{"compound": "monoclinic cesium strontium chloride", "space_group": "No. 8", "method": "GGA-PBEsol", "atomic volume [Å3/atom]": 35.6}
{"compound": "MgZnS2", "space_group": "P4/mmm", "method": "HSE", "calculated direct gap E_g,dir [eV]": 1.932}
{"compound": "rhombohedral Ge3Si3N8", "space_group": "No. 146", "system": "-1.2% biaxial strain in the (10-10) plane", "method": "HSE06@PBE", "calculated direct gap E_g,dir [eV]": 4.558}
{"compound": "trigonal zinc(II) sulfide", "space_group": "No. 156", "system": "+6.75% shear strain between [1-100] and [11-20]", "method": "Stillinger-Weber (force field)", "E(ε) − E(0) [meV per atom]": 7.447, "shearing stress (τ) [GPa]": 2.033}
{"compound": "rutile nickel difluoride", "space_group": "No. 136", "system": "+0.8% biaxial strain in the (001) plane", "method": "GGA-PBEsol", "atomic volume [Å3/atom]": 11.0, "experiment": "unstrained NiF2 (P42/mnm): volume 11.11 Å³/atom (diffraction)"}
{"compound": "rhombohedral Pb3LaTa3O12", "space_group": "No. 160", "method": "GGA-PBEsol", "hole effective mass (harmonic mean over directions) [m_0]": 0.842}
{"compound": "Heusler Co2MnGa", "system": "-0.75% uniaxial strain along [110]", "method": "GGA-PBE", "net magnetization [μB per atom]": 1.03, "experiment": "unstrained Co2MnGa (Fm-3m): saturation moment per atom 1.02 μB"}
{"compound": "Ti2N2ClBr", "space_group": "Pmm2", "system": "+1.5% biaxial strain in the (001) plane, other dimensions held", "method": "PBE+D3(BJ)", "remark": "without LO-TO splitting", "top zone-centre optical mode [1/cm]": 611}
{"compound": "tetragonal cobalt monosulfide", "space_group": "No. 129", "method": "r2SCAN+rVV10", "calculated band gap [eV]": 0.00}
{"compound": "elpasolite cesium lithium yttrium chloride", "system": "+1% uniaxial strain along [110]", "method": "r²SCAN", "static dielectric constant ε_0": 9.8}
{"compound": "orthorhombic Sb2SSeI2", "space_group": "No. 31", "system": "-2% biaxial strain in the (001) plane", "method": "PBE+D3(BJ)", "hole effective mass (harmonic mean over directions) [m_0]": 1.020, "E(ε) − E(0) [meV per atom]": 3.631, "avg. in-plane stress (+ = tension) [GPa]": -0.977}
{"compound": "rocksalt scandium arsenide", "space_group": "No. 225", "method": "r²SCAN", "atomic volume [Å3/atom]": 20.6, "experiment": "volume 20.39 Å³/atom (diffraction)"}
{"compound": "tetragonal CuScSe2", "space_group": "No. 122", "method": "GGA-PBE", "electron effective mass [m_0]": 1.21}
{"compound": "HfTi3O8", "space_group": "Cmmm", "system": "+1.5% biaxial strain in the (010) plane", "method": "WC", "hole effective mass (harmonic mean over directions) [m_0]": 2.432}
{"compound": "SrBaZr2O6", "space_group": "P4/mmm", "method": "r2SCAN+rVV10", "formation energy [eV per atom]": -3.69}
{"compound": "rhombohedral SnSi7C8", "space_group": "No. 160", "method": "r²SCAN", "unit cell dimension a [Å]": 3.139, "lattice constant c [Å]": 61.89, "mass per unit volume [g/cm3]": 3.880, "average distance from each atom to its closest neighbor [Å]": 1.893}
{"compound": "AlGaO3", "space_group": "R32", "method": "GGA-PBEsol", "mass per unit volume [g/cm3]": 5.254, "average distance from each atom to its closest neighbor [Å]": 1.897, "unit cell dimension a [Å]": 4.894, "lattice constant c [Å]": 13.23, "average of the 6 shortest interatomic distances from the Al site [Å]": 1.927}
{"compound": "hexagonal HfTiN2", "space_group": "No. 187", "system": "+2% uniaxial strain along [1-100], other dimensions held", "method": "GGA-PBE", "DOS within ~0.2 eV of E_F [states/eV per atom]": 0.282, "E(ε) − E(0) [meV per atom]": 6.528, "σ_uniaxial (tensile > 0) [GPa]": 9.469}
{"compound": "Pb2Si3Ge5", "space_group": "I-4m2", "method": "GGA-PBEsol", "formation energy [eV per atom]": 0.19}
{"compound": "chalcopyrite copper gallium selenide", "method": "LDA", "remark": "doubtful: the gap is so narrow that the bands may be crossed or inverted", "calculated band gap [eV]": 0.03, "experiment": "band gap 1.7 eV (chalcopyrite, direct)"}
{"compound": "rhombohedral BiRuO3", "space_group": "No. 160", "method": "r²SCAN", "unit cell dimension a [Å]": 5.742, "lattice constant c [Å]": 6.903, "mass per unit volume [g/cm3]": 9.049, "average distance from each atom to its closest neighbor [Å]": 2.054}
{"compound": "tetragonal WReO6", "space_group": "No. 123", "method": "PET-MAD-S 1.6 (machine-learned potential)", "lowest zone-center optical phonon frequency (negative if imaginary) [1/cm]": -59.00}
{"compound": "ScTaO4", "space_group": "P-4m2", "method": "BLYP", "hole effective mass (harmonic mean over directions) [m_0]": 1.226}
{"compound": "rhombohedral trinickel diselenide", "system": "-1.5% biaxial strain in the (0001) plane, other dimensions held", "method": "CHGNet 0.3.0 (machine-learned potential)", "remark": "without LO-TO splitting", "top zone-centre optical mode [1/cm]": 233}